{"compound": "NaZnSb", "space_group": "P4/nmm", "system": "Ga substituting for Zn, 1 in 8", "method": "DFT-r2SCAN", "length of lattice vector a [angstrom]": 4.485, "c-axis lattice parameter [angstrom]": 7.349, "average distance from the impurity site to the 4 nearest atoms [angstrom]": 2.776, "relative change in volume per atom [%]": 1.627}
{"compound": "rhombohedral ordered InGa0.5Al0.5O3", "space_group": "R3, no. 146", "system": "Sn(Ga), on 1 of 4 sublattice sites", "method": "DFT-PBEsol", "length of lattice vector a [angstrom]": 5.223, "c-axis lattice parameter [angstrom]": 14.17, "average distance from the impurity site to the 6 nearest atoms [angstrom]": 2.088, "relative change in volume per atom [%]": 2.651}
{"compound": "trigonal Te", "space_group": "P3121", "system": "Br substituting for Te, 1 in 27", "method": "PBE+D3(BJ)", "length of lattice vector a [angstrom]": 4.258, "average distance from the impurity site to the 2 nearest atoms [angstrom]": 3.020, "relative change in volume per atom [%]": -1.198}
{"compound": "monoclinic Ge2SiN4", "space_group": "P21/m, no. 11", "method": "DFT-r2SCAN", "length of lattice vector a [angstrom]": 7.877, "unit cell dimension b [angstrom]": 3.020, "c-axis lattice parameter [angstrom]": 7.901}
{"compound": "monoclinic Ta2O5", "space_group": "C2/m, no. 12", "method": "DFT-r2SCAN", "length of lattice vector a [angstrom]": 8.440, "unit cell dimension b [angstrom]": 6.802, "c-axis lattice parameter [angstrom]": 5.553, "angle between the a and c axes of the conventional cell [°]": 129.8}
{"compound": "YSc2InN4", "space_group": "I4/mmm", "method": "DFT-PBEsol", "length of lattice vector a [angstrom]": 4.641, "c-axis lattice parameter [angstrom]": 9.212, "density [g/cm3]": 5.852, "average nearest-neighbor distance [angstrom]": 2.303, "shortest interatomic distance d_min [angstrom]": 2.302}
{"compound": "orthorhombic AgInS2", "space_group": "Fdd2, no. 43", "system": "Pb(Ag), (110)-oriented, in-plane biaxial strain of -1%, 1 of 8 sites doped", "method": "DFT-PBEsol", "length of lattice vector a [angstrom]": 8.122, "unit cell dimension b [angstrom]": 8.516, "c-axis lattice parameter [angstrom]": 11.23, "average distance from the impurity site to the 4 nearest atoms [angstrom]": 2.796, "relative change in volume per atom [%]": 2.683}
{"compound": "rhombohedral WV6N7", "space_group": "R-3, no. 148", "method": "DFT-r2SCAN", "length of lattice vector a [angstrom]": 7.757, "c-axis lattice parameter [angstrom]": 7.147}
{"compound": "monoclinic ordered Ga0.5Al1.5BP3", "space_group": "Cm, no. 8", "system": "Ni(Al) (site 2 of 3), on 1 of 9 sublattice sites", "method": "DFT-PBE", "length of lattice vector a [angstrom]": 13.60, "unit cell dimension b [angstrom]": 3.546, "c-axis lattice parameter [angstrom]": 8.813, "average distance from the impurity site to the 4 nearest atoms [angstrom]": 2.192, "relative change in volume per atom [%]": -2.039}
{"compound": "trigonal CSi5", "space_group": "P3m1, no. 156", "system": "Co(Si) (site 2 of 5), on 1 of 20 sublattice sites", "method": "DFT-PBE", "length of lattice vector a [angstrom]": 3.492, "c-axis lattice parameter [angstrom]": 9.267, "average distance from the impurity site to the 4 nearest atoms [angstrom]": 2.173, "relative change in volume per atom [%]": -3.824}
{"compound": "rhombohedral GeSb2S4", "space_group": "R3m, no. 160", "method": "rev-vdW-DF2", "length of lattice vector a [angstrom]": 3.864, "c-axis lattice parameter [angstrom]": 37.72}
{"compound": "orthorhombic HfTiN", "space_group": "Cmmm, no. 65", "system": "Zr(Hf), on 1 of 8 sublattice sites", "method": "DFT-PBEsol", "length of lattice vector a [angstrom]": 6.958, "unit cell dimension b [angstrom]": 7.487, "c-axis lattice parameter [angstrom]": 3.124, "average distance from the impurity site to the 3 nearest atoms [angstrom]": 2.224, "relative change in volume per atom [%]": 0.335}
{"compound": "In2Al2As3Sb", "space_group": "R3m", "system": "Si substituting for Sb, 1 in 4", "method": "DFT-PBEsol", "length of lattice vector a [angstrom]": 4.189, "c-axis lattice parameter [angstrom]": 41.73, "average distance from the impurity site to the 4 nearest atoms [angstrom]": 2.513, "relative change in volume per atom [%]": -2.035}
{"compound": "monoclinic TiSn3S4Se4", "space_group": "C2/m, no. 12", "method": "DFT-PBEsol", "length of lattice vector a [angstrom]": 12.54, "unit cell dimension b [angstrom]": 7.395, "c-axis lattice parameter [angstrom]": 7.415}
{"compound": "monoclinic BeI2", "space_group": "C2/c, no. 15", "method": "PBE+D3(BJ)", "length of lattice vector a [angstrom]": 8.429, "unit cell dimension b [angstrom]": 11.28, "c-axis lattice parameter [angstrom]": 5.943}
{"compound": "LaPd2Sb2", "space_group": "P4/nmm", "system": "Li substituting for Pd (4-fold site), 25% Li", "method": "DFT-r2SCAN", "length of lattice vector a [angstrom]": 4.594, "c-axis lattice parameter [angstrom]": 10.94, "average distance from the impurity site to the 4 nearest atoms [angstrom]": 2.715, "relative change in volume per atom [%]": 0.512}
{"compound": "tetragonal In2AlAs3", "space_group": "I-4m2, no. 119", "system": "Ga(Al), on 1 of 5 sublattice sites", "method": "DFT-PBE", "length of lattice vector a [angstrom]": 4.254, "c-axis lattice parameter [angstrom]": 18.12, "average distance from the impurity site to the 4 nearest atoms [angstrom]": 2.534, "relative change in volume per atom [%]": 0.198}
{"compound": "YBiTe3", "space_group": "R3m", "system": "I substituting for Te (next to 3 Bi and 3 Y), under +0.8% of biaxial strain in the (0001) plane, 4.76% I", "method": "PBE+D3(BJ)", "length of lattice vector a [angstrom]": 4.358, "c-axis lattice parameter [angstrom]": 30.55, "average distance from the impurity site to the 6 nearest atoms [angstrom]": 3.369, "relative change in volume per atom [%]": 0.066}
{"compound": "InGaAlP3", "space_group": "P3m1", "method": "DFT-PBEsol", "length of lattice vector a [angstrom]": 3.954, "c-axis lattice parameter [angstrom]": 19.41}
{"compound": "tetradymite-type Sb2SeTe2", "space_group": "R-3m", "method": "PBE+D3(BJ)", "length of lattice vector a [angstrom]": 4.188, "c-axis lattice parameter [angstrom]": 29.31, "density [g/cm3]": 6.465, "average nearest-neighbor distance [angstrom]": 2.987, "mean interlayer d-spacing [angstrom]": 9.768, "lab value": "a = 4.188, c = 29.937 Å (302 K, diffraction)"}
{"compound": "Al4Ga2TeSe5", "system": "sheet", "method": "DFT-PBEsol", "length of lattice vector a [angstrom]": 3.797, "unit cell dimension b [angstrom]": 10.01, "average nearest-neighbor distance [angstrom]": 2.471, "thickness t measured between outermost atomic centres [angstrom]": 5.128, "mean interatomic distance between aluminum and its 4 nearest neighbouring atoms [angstrom]": 2.508}
{"compound": "β-Si3N4", "space_group": "P63/m", "system": "C substituting for N (site 1 of 2), 1 in 16", "method": "DFT-PBE", "length of lattice vector a [angstrom]": 7.678, "c-axis lattice parameter [angstrom]": 2.943, "average distance from the impurity site to the 3 nearest atoms [angstrom]": 1.811, "relative change in volume per atom [%]": 1.322}
{"compound": "orthorhombic HfO2", "space_group": "Pca21, no. 29", "method": "DFT-PBE", "length of lattice vector a [angstrom]": 5.294, "unit cell dimension b [angstrom]": 5.069, "c-axis lattice parameter [angstrom]": 5.101, "density [g/cm3]": 10.21, "average nearest-neighbor distance [angstrom]": 2.074, "shortest interatomic distance d_min [angstrom]": 2.045, "lab value": "HfO2 (tetragonal, P42/nmc): density 10 g/cm³ (high-temperature form)"}
{"compound": "orthorhombic LiSnNO", "space_group": "Pca21, no. 29", "method": "DFT-PBEsol", "length of lattice vector a [angstrom]": 5.766, "unit cell dimension b [angstrom]": 6.727, "c-axis lattice parameter [angstrom]": 5.340, "density [g/cm3]": 4.992, "average nearest-neighbor distance [angstrom]": 1.975, "mean interatomic distance between tin and its 4 nearest neighbouring atoms [angstrom]": 2.042}